Crystal & Symmetry & System & Method & Remark & Result & experiment \\
\hline
Au3Ag5 & I-4m2 & (100) surface, 8.1 Å film & DFT (PBEsol) & - & workfunction 4.55 eV & - \\
ordered Rb$_{0.75}$K$_{0.25}$H & Pm$\bar{3}$m, no. 221 & - & GW (G0W0 from r2SCAN) & - & computed largest spacing between adjacent energy levels near the Fermi level 5.060 eV; computed energy gap between occupied and unoccupied states 5.060 eV & - \\
LuPb$_2$(1 1 0) surface & I4/mmm, no. 139 & 10.9 Å film & hybrid DFT (HSE06) & - & workfunction 3.88 eV & - \\
CrV$_2$WN$_4$ & P$\bar{6}$m2, no. 187 & S$_{\mathrm{N}}$ (next to 3 V and 3 W), 1 in 16 & DFT (PBEsol) & - & energy of substitution 3.00 eV & - \\
Pt$_9$ZnIn$_2$ & P4/mmm, no. 123 & neutral Pt$_{\mathrm{In}}$, 24-atom cell, from the pure elements & hybrid DFT (HSE06) & doubtful: it includes the strain energy of another functional's geometry & defect formation enthalpy ΔH$_f$ 2.38 eV & - \\
SnTiO$_3$(0 1 0) surface & P2$_1$/m, no. 11 & 3.7 Å film & PBEsol+U & - & computed energy band gap 3.04 eV & bulk SnTiO3 (R-3): band gap 1.82 eV (powder, diffuse reflectance) \\
Pt$_4$Ni$_4$Ge$_5$Si$_3$ & Cm, no. 8 & Co$_{\mathrm{Ni}}$ (next to 3 Ge and 3 Si), 1 in 8 & r2SCAN-L & doubtful: it includes the strain energy of another functional's geometry & energy of substitution -0.01 eV & - \\
TaW$_3$S$_5$Se$_3$ & Pm, no. 6 & - & r2SCAN+D3(BJ) & - & density of electronic states g(E) within roughly 0.4 eV on either side of the Fermi level 0.210 states/eV per atom & - \\